DFT results

With DFT-PBEsol, we obtain for MgSc6S8 [#225] a V/N of 18.0 Å^3/atom. With r²SCAN+D4, we obtain for bismuth sulfide [#164] a V/N of 26.7 Å^3/atom. In the lab, Bi2S3 (Pnma) shows a volume of 25.35 Å³/atom (diffraction). Calculations on WS2 [P31m] with r²SCAN+rVV10 yield a V/N of 18.8 Å^3/atom. Experimentally, WS2 (R3m) has a volume of 17.74 Å³/atom (diffraction). With rev-vdW-DF2, we obtain for Se5S [#15] a V/N of 24.4 Å^3/atom. With DFT-r2SCAN, we obtain for Sr2As [#166] a V/N of 45.1 Å^3/atom. With r²SCAN+rVV10, we obtain for YBrCl6 [#15] a V/N of 30.0 Å^3/atom. With DFT-r2SCAN, we obtain for ZrNb6 [#166] a V/N of 18.6 Å^3/atom. Calculations on AcThP2 [#166] with DFT-r2SCAN yield a V/N of 28.0 Å^3/atom. Calculations on BaHgBO3 [#12] with r²SCAN+rVV10 yield a V/N of 17.6 Å^3/atom. With r²SCAN+rVV10, we obtain for potassium hydroxide [#36] a V/N of 13.2 Å^3/atom. When KOH (P21/c) is measured, the volume is 14.04 Å³/atom (diffraction). Calculations on lithium hexafluoroniobate [#148] with DFT-r2SCAN yield a V/N of 13.3 Å^3/atom. Calculations on SrThNb2O8 [#5] with DFT-r2SCAN yield a V/N of 13.7 Å^3/atom. Calculations on LiCaMg [Imma] with DFT-PBEsol yield a V/N of 27.1 Å^3/atom. Calculations on cesium bromodiiodide [#62] with r²SCAN+rVV10 yield a V/N of 42.5 Å^3/atom. With DFT-r2SCAN, we obtain for MgPd2Al2 [#164] a V/N of 16.7 Å^3/atom. With r²SCAN+rVV10, we obtain for BaI4 [#8] a V/N of 44.9 Å^3/atom. With PBE+D3, we obtain for (NO2)NO2Cl2F4 [#1] a V/N of 17.8 Å^3/atom. With DFT-r2SCAN, we obtain for potassium tricyanomethanide [#167] a V/N of 16.6 Å^3/atom. Calculations on BiSc(BO3)2 [#148] with DFT-r2SCAN yield a V/N of 11.4 Å^3/atom. With r²SCAN+rVV10, we obtain for copper(II) selenide [#129] a V/N of 18.9 Å^3/atom. Experimentally, CuSe (P63/mmc) has a volume of 19.31 Å³/atom (diffraction). Calculations on Hg3SnF6 [#148] with rev-vdW-DF2 yield a V/N of 18.2 Å^3/atom. Calculations on Ti2O3F [#123] with DFT-PBEsol yield a V/N of 10.4 Å^3/atom. With DFT-r2SCAN, we obtain for Li3Sc(BO3)2 [#14] a V/N of 9.6 Å^3/atom. Measurements on it find a volume of 9.69 Å³/atom (293 K, diffraction). With DFT-r2SCAN, we obtain for CsB(OH)4·2H2O [#114] a V/N of 9.8 Å^3/atom.